- Al6TeSe2S3 in Cm, #8: PBE+D3(BJ) computed smallest direct gap 1.441 eV
- SnGeSi2O8 in P3, #143, +0.8% isotropic strain within the (0001) plane: DFT-r2SCAN computed band gap 4.1 eV
- face-centered cubic Au: DFT-r2SCAN density of states within about 0.2 eV of the Fermi level 0.272 states/eV per atom, mean Fermi velocity 14.16 10⁵ m/s, shear modulus (Hill average) 18.34 GPa, Young's modulus (Hill average) 52.93 GPa, elastic constant C11 169.2 GPa, elastic constant C12 147.4 GPa; vs observed: shear modulus = 27 GPa, Young's modulus = 79 GPa, C11 = 186 GPa (fcc), C12 = 161 GPa (single crystal, 298 K)
- B2 CoFe in Pm-3m: revTPSS (remark: doubtful) mean Fermi velocity 3.911 10⁵ m/s
- WMo in Cmmm, #65, +1% strain applied along the [001] axis: MACE-MPA-0 (machine-learned potential) volume 16 Å³/atom
- Fe4AsP in P21/m, #11, ferromagnetic: DFT-PBE net magnetic moment 1.0 μB/atom
- cubic perovskite PbTiO3: DFT-HSE06 computed band gap 2.7 eV
- Bi3AsO7 in P-1, #2, -0.5% isotropic strain within the (001) plane: DFT-PBE hole mass (harmonic mean over directions) 1.851 m_e, energy relative to the unstrained cell 0.457 meV/atom, mean in-plane stress, positive in tension -0.699 GPa
- Y2Sc2InN5 in C2/m: DFT (LDA) lattice constant a 10.74 Å, lattice constant b 3.282 Å, lattice constant c 8.049 Å, density 6.041 g/cm³, mean distance to the nearest neighbour 2.267 Å, β of the conventional cell 118.7 °
- ZnMgSeTe in P3m1, #156: DFT-r2SCAN formation energy -0.9 eV/atom
- NiSiN2 in P3m1, +1.5% shear strain between [11-20] and [0001]: DFT-PBE density of states at the Fermi level 0.598 states/eV per atom, mean Fermi velocity 2.539 10⁵ m/s
- HfTaCSi in R3m, #160, +2.4% isotropic strain within the (0001) plane: DFT-PBE computed band gap 0.0 eV
- Ba4Y2Mn7O15 in Cmmm: PBE+U lattice constant a 4.097 Å, lattice constant b 51.61 Å, lattice constant c 3.932 Å
- 10H-ZnS in P63mc, #186, -1.6% isotropic strain within the (0001) plane: MACE-MPA-0 (machine-learned potential) energy relative to the unstrained cell 4.954 meV/atom, mean in-plane stress, positive in tension -2.522 GPa
- Ag2As2S3Te3 in Cm, on the lattice of Ag2Sb2S3Te3: vdW-DF2 density of states within about 0.2 eV of the Fermi level 0.426 states/eV per atom
- Ga2B2AsSb3 in Pm, #6: DFT-r2SCAN density 5.626 g/cm³, mean distance to the nearest neighbour 2.348 Å, lattice constant a 6.827 Å, lattice constant b 3.952 Å, lattice constant c 6.962 Å, β of the conventional cell 109.1 °